Calculations on a Ga dopant on a Te site in smirnite (Bi2TeO5) (1 of 4 replaced) with HSE06+D3(BJ) yield a theoretical largest energy gap near the Fermi level of 2.370 eV, a theoretical occupied-unoccupied gap of 1.015 eV, a net spin magnetic moment per cell of 1 μB and a largest single-site spin moment (m_max) of 0.218 μB. When undoped Bi2TeO5 (Aem2) is measured, the band gap is 3.21 eV. Calculations on Ir1 Mo1 Ni3 Rh3 in P-4m2 with HSE06 hybrid DFT yield a density of electronic states g(E) within roughly 0.4 eV on either side of the Fermi level of 0.906 states/eV per atom. Calculations on a neutral vacant Ge site (site 2 of 2) in C3 Ge1 Si4 in Pm (relative to the pure elements, supercell of 32 atoms) with SCAN (remark: doubtful: it includes the strain energy of another functional's geometry) yield a ΔE_f of 0.10 eV. With DFT (PBEsol), we obtain for In3 La1 Mg3 Y2 Zn6 in C2 a theoretical electronic band gap of 0.00 eV.